We ran DFT (PBE) on Ba2RuSnO6 (P4/mmm, tetragonal) and found that its density of electronic states g(E) within roughly 0.2 eV on either side of the Fermi level is 0.327 states/eV per atom, its spin polarization near the Fermi level is -21.01 % and its largest on-site spin moment is 1.031 μ_B.

We ran DFT (PBEsol) on InVO4 (indium orthovanadate) (I41/amd, tetragonal) and found that its mean atomic volume is 12 Å^3/atom. Experimentally, InVO4 (Cmcm) has a volume of 13.53 Å³/atom (diffraction).

When LiNbO3-type manganese metastannate ((0001)-plane biaxial strain: -4.5%) is calculated with PET-OMat-S (machine-learned potential), the mean atomic volume is 12 Å^3/atom. Experimentally, unstrained MnSnO3 (R-3) has a volume of 12.02 Å³/atom (diffraction).

We ran DFT (PBEsol) on TaSi4C5 (P3m1, trigonal) and found that its density ρ is 5.290 g/cm3, its mean nearest-neighbour distance is 1.912 Å, its lattice parameter along the a axis is 3.125 Å, its c lattice constant is 13.11 Å and its average of the 4 shortest interatomic distances from the Ta site is 2.063 Å.

We ran revPBE on a 2D form of NiO (nickelous oxide) (uniaxially strained in-plane by +1.6%, normal to a shortest lattice vector) and found that its work function φ is 4.8 eV.

When Ti7Cu3Al4 (P4mm, tetragonal) is calculated with EAM (force field), the mean atomic volume is 16 Å^3/atom.

When ScNbN2O (Cmmm, orthorhombic) (+2% uniaxial deformation along [010], cell otherwise fixed) is calculated with PET-OMAD-S (machine-learned potential), the strain energy per atom is 4.662 meV atom⁻¹ and the σ (uniaxial, tension positive) is 4.683 GPa.

When TaW3 (Ama2, orthorhombic) is calculated with EAM (force field), the shear modulus (VRH average) is 110.1 GPa and the aggregate Young's modulus Y (VRH) is 286.7 GPa.

We ran DFT (PBEsol) on La2RuAlO6 (I4/m, tetragonal) ((001)-plane biaxial strain: +0.75%) and found that its lattice parameter along the a axis is 5.453 Å, its c lattice constant is 7.763 Å, its density ρ is 7.219 g/cm3, its mean nearest-neighbour distance is 2.017 Å, its shortest center-to-vertex distance in the Ru coordination polyhedron is 2.007 Å and its longest Ru–neighbour distance in the first coordination sphere is 2.038 Å.

We ran PBE0@PBE on In2Ga2Se3Te (P3m1) (-2.4% biaxial strain in the (0001) plane, other dimensions held) and found that its computed minimum direct band gap is 2.020 eV.

When Sn3Si3C2 (P3m1) is calculated with DFT-LDA, the heat of formation is 1.3 eV per atom.

When InAlNSb (P3m1, trigonal) is calculated with AM05, the density of electronic states g(E) within roughly 0.2 eV on either side of the Fermi level is 0.234 states/eV per atom.

We ran DFT (PBEsol) on RuNiAl2 (P4/mmm) (+3.6% uniaxial strain along [001]) and found that its DOS at the Fermi level is 0.358 states/eV per atom, its average Fermi velocity is 5.338 10⁵ m/s, its strain energy per atom is 12.03 meV atom⁻¹ and its σ (uniaxial, tension positive) is 8.178 GPa.

We ran HSE06 hybrid DFT on Ca2Ir2O5 (Pbam) and found that its computed electronic band gap is 0.0 eV.

We ran B3LYP on B4 magnesium monoxide and found that its computed minimum direct band gap is 5.593 eV. When MgO (Fm-3m) is measured, the band gap is 7.8 eV (direct).

We ran DFT (PBE) on 2H-carborundum (P63mc, hexagonal) and found that its mean atomic volume is 11 Å^3/atom. In experiments on SiC (P63mc), the volume is 10.34 Å³/atom (diffraction).